Simulation summary

We ran PBE on L10 PdFe [P4/mmm, tetragonal] and found that its DOS within ~0.2 eV of E_F is 0.696 states/eV per atom, its average band velocity magnitude at E_F is 4.570 10⁵ m/s, its DOS spin polarization near E_F is -59.85 % and its largest atomic spin magnetic moment is 2.961 μB. Experiment gives PdFe (P4/mmm) an ordered moment of 3.01 μB (for Fe, extrapolated from room temperature to 0 K, by neutron diffraction).

When MoSiC2 [P-4m2] is calculated with SCAN (remark: doubtful: it includes the strain energy of another functional's geometry), the formation energy per atom is 0.42 eV atom⁻¹.

We ran PBE+U on Eu₄Cu₃In₈Ga₈ [P4/mmm, tetragonal] and found that its formation energy per atom is -0.26 eV atom⁻¹.

We ran PBEsol on Sr₃FeN₃ [P6₃/m, hexagonal] (in the Ba₃FeN₃ lattice) and found that its magnetic moment per atom is 0.00 μB/atom.

We ran r²SCAN on rhombohedral InSe (remark: doubtful: it includes the strain energy of another functional's geometry) and found that its formation energy per atom is -0.67 eV atom⁻¹. Measurements on it find a formation enthalpy of -118 kJ/mol (rhombohedral, 298 K).

When Pb2FeNbO6 [P4/mmm] (-0.8% biaxial strain in the (001) plane) is calculated with SCAN, the magnetic moment per atom is 0.48 μB/atom.

We ran PBEsol on Sn₄S₂TeSe [Pm, monoclinic] and found that its cell volume per atom is 26.5 Å³ per atom.

We ran LAK on BaPt₅ [P6/mmm, hexagonal] (-1.5% (0001) biaxial strain) and found that its DOS within ~0.2 eV of E_F is 0.609 states/eV per atom, its strain-induced change in total energy is 5.682 meV per atom and its ⟨σ_∥⟩ (tension positive) is -2.884 GPa.

We ran WC on BaSrTi2O6 [P4/mmm] and found that its cell volume per atom is 12.2 Å³ per atom.

When rock salt BP is calculated with rSCAN, the DOS within ~0.2 eV of E_F is 0.351 states/eV per atom and the average band velocity magnitude at E_F is 11.59 10⁵ m/s.

When ZrSiO₄ [Imm2, orthorhombic] is calculated with PBEsol, the cell volume per atom is 23.9 Å³ per atom. Experiment gives ZrSiO4 (I41/amd) a volume of 10.86 Å³/atom (diffraction).

When Au₃Ag₂Cu₂Al₂ [P3m1, trigonal] (in the Au₃Ag₂Cu₂In₂ lattice) is calculated with revPBE, the DOS within ~0.2 eV of E_F is 0.291 states/eV per atom.